First-principles data

formula  space group  system  lab value  method  remark  calculated smallest direct gap [eV]
2H-SiC  P63mc  -  SiC (3C, F-43m): smallest direct gap = 6.0 eV (298 K)  HSE06@PBE  -  5.070
LaBN2  P-1  -  -  PBEsol  -  2.235
AgNa4F3Br2  Immm, #71  +2% strain along [010], no Poisson relaxation  -  r2SCAN  -  2.163
MoWS2Se2  P3m1, #156  -  MoWS2Se2 (alloy, P63/mmc): optical gap = 1.74 eV (nanostructure, UV-Vis absorbance)  optB86b-vdW  -  1.456
TiZr3O6Te2  Pm, #6  (010)-plane biaxial strain: +1.6%  -  r2SCAN  doubtful: the gap is so narrow that the bands may be crossed or inverted  0.364
Ga4AlAs5  I-4  -  Al0.2Ga0.8As (alloy, F-43m): band gap = 1.7 eV (film, host layers of quantum well solar cell)  PBEsol  -  0.694
NaBaZrBiO6  F-43m  +1% biaxial strain in the (001) plane  -  HSE06@PBE  -  2.996
MoWTe4  -  freestanding sheet  -  HSE03  -  1.503